According to revPBE, 1T-nickel ditelluride has a spin moment of Ni of 0.00 μB.
At the DFT-PBEsol level, perovskite potassium trifluoronickelate (No. 221) shows a spin moment of Ni of 1.49 μB. Experiment gives it an ordered moment of 2.2 μB (cubic, for Ni, 4.2 K).
According to HSEsol, Heusler Ni2MnSn (Fm-3m) has a spin moment of Ni of 0.27 μB and a spin moment of Mn of 4.09 μB.
At the B3LYP level, gamma′-trinickel aluminide (No. 221) shows a spin moment of Ni of 0.46 μB. Experiment gives it an ordered moment of 0.075 μB (cubic Cu3Au type (L1_2), for Ni, magnetisation).